Tl2ClBr (P4mm, no. 99) was studied in HSEsol, where its calculated minimum direct band gap equals 2.659 eV.
Within HSE, ScIn2YN4 (P3m1, no. 156) (+3% (11-20) biaxial strain, out-of-plane dimension fixed) is found to have a calculated minimum direct band gap of 1.559 eV.
Sb2Se2Te (R3m, no. 160) (+1% (0001) biaxial strain) was studied in HSE06@PBE (remark: doubtful: the step to a band edge, which was taken from another method's bands, may not hold here), where its calculated minimum direct band gap equals 0.155 eV.
Within GLLB-SC, LiC (Immm, no. 71) is found to have a calculated minimum direct band gap of 5.941 eV.
BaPbZr2O6 (Pmm2, no. 25) was studied in r2SCAN0, where its calculated minimum direct band gap equals 5.931 eV.
Within HSEsol, antimony(III) oxide (Sb2O3) (Fdd2, no. 43) is found to have a calculated minimum direct band gap of 3.759 eV. Measurements on Sb2O3 (orthorhombic, Pccn) find an optical gap of 3.3 eV.
Within HSE, ZrSn2S3Se3 (P3m1, no. 156) (constrained to the TiSn2S3Se3 lattice) (remark: doubtful: the step to a band edge, which was taken from another method's bands, may not hold here) is found to have a calculated minimum direct band gap of 1.623 eV.
Within GGA-PBE, CsRbZrCl6 (F-43m, no. 216) (uniaxial strain ∥ [110]: +1.6%) is found to have a calculated minimum direct band gap of 3.682 eV.
Within LDA, 4H-silicon carbide is found to have a calculated minimum direct band gap of 3.329 eV. Experimentally, SiC (cubic, F-43m) has a smallest direct gap of 6.0 eV (300 K).
Within PBE0@PBE, Sr2HfZrO6 (Pmm2) (at 9 GPa) is found to have a calculated minimum direct band gap of 6.459 eV.
H2Mg2SiO5 (Imm2, no. 44) (-1% (001) biaxial strain) was studied in HSE06@PBE, where its calculated minimum direct band gap equals 6.500 eV.
Within HSE06@PBE, lanthanum niobate (LaNbO4) (P-4m2, no. 115) is found to have a calculated minimum direct band gap of 3.981 eV. Measurements on LaNbO4 (C2/c) find an optical gap of 4.35 eV (from a fit that allows for excitons, at an unstated temperature, by diffuse reflectance, on a powder).